Computed values

When CsRb3Zn2Sn2 (Pm, No. 6) is calculated with HSE12s, the calculated minimum direct band gap is 0.845 eV. When B7PAs2Sb4 (R3m, No. 160) is calculated with HSE, the calculated minimum direct band gap is 1.632 eV. We ran DD-RSH-CAM on Na2ZnSnSe4 (I-42m, No. 121) (under an applied pressure of 1 GPa) and found that its calculated minimum direct band gap is 2.966 eV. We ran PBE0 on CsAsCl6 (R-3m) and found that its calculated minimum direct band gap is 3.285 eV. When Sr3Sn2GeF18 (R32, No. 155) is calculated with GW (G0W0 from r2SCAN), the calculated minimum direct band gap is 10.19 eV and the median optical transition energy is 19.31 eV. When CsRbBrI (P4/mmm, No. 123) (uniaxial strain ε = -3% along [100]) is calculated with AM05, the calculated minimum direct band gap is 3.999 eV. We ran DFT-LDA on C6H8N2O2 (P21/c, No. 14) and found that its calculated minimum direct band gap is 2.276 eV. When GaTe0.5Se0.5 (alloy, monoclinic, C2/m) is measured, the band gap is 1.8 eV (nanostructure, photoluminescence). We ran PBE0 on Ga2TeSe (P-6m2) and found that its calculated minimum direct band gap is 1.651 eV. We ran HSE on Cd6HgSe7 (R3m) and found that its calculated minimum direct band gap is 1.032 eV. We ran LDA (VWN) on CdSb2S4 (R-3m, No. 166) and found that its calculated minimum direct band gap is 0.673 eV. We ran r2SCAN+D3(BJ) on Ge8H19AlCl2N2 (P21) and found that its calculated minimum direct band gap is 3.348 eV. When K3SiBr7 (P4/mbm, No. 127) is calculated with HSE06@PBE, the calculated minimum direct band gap is 2.983 eV. We ran HSE on Sn2Pb3Se2Te3 (Imm2, No. 44) and found that its calculated minimum direct band gap is 0.289 eV. When Pb3SnS2Se2 (Pmm2, No. 25) (uniaxial strain ε = +1% along [100]) is calculated with HSE, the calculated minimum direct band gap is 0.394 eV. We ran SCAN on Cs3InF4 (R3m) and found that its calculated minimum direct band gap is 4.000 eV. We ran sX-LDA on MgCdPb2O4 (Pmm2, No. 25) (constrained to the MgCdSn2O4 lattice) and found that its calculated minimum direct band gap is 1.383 eV and its median optical transition energy is 4.569 eV. When Cd2ZnS2Se (P3m1, No. 156) is calculated with HSE06@PBE, the calculated minimum direct band gap is 1.572 eV. We ran vdW-DF2 on Mg2Pb3S3Se2 (Imm2, No. 44) (under biaxial strain of +2% in the (001) plane, other dimensions fixed) and found that its calculated minimum direct band gap is 1.017 eV. When Ba2MgHgO4 (P2/m, No. 10) is calculated with HSE, the calculated minimum direct band gap is 3.283 eV. When In2Al5GaTe4S4 (Cm, No. 8) (under biaxial strain of +3.6% in the (100) plane, other dimensions fixed) is calculated with B3LYP, the calculated minimum direct band gap is 1.309 eV. When Ba4Au2BiP (Pmmm) is calculated with TASK, the calculated minimum direct band gap is 1.038 eV. When K3AsS4 (I-42m, No. 121) is calculated with evGW@r2SCAN, the calculated minimum direct band gap is 5.512 eV. When LiVIrAl (F-43m, No. 216) (constrained to the LiTaIrAl lattice) is calculated with HISS, the calculated minimum direct band gap is 1.222 eV. When MgHg2Zn2Te5 (R3m, No. 160) is calculated with PBEsol+D3, the calculated minimum direct band gap is 0.424 eV.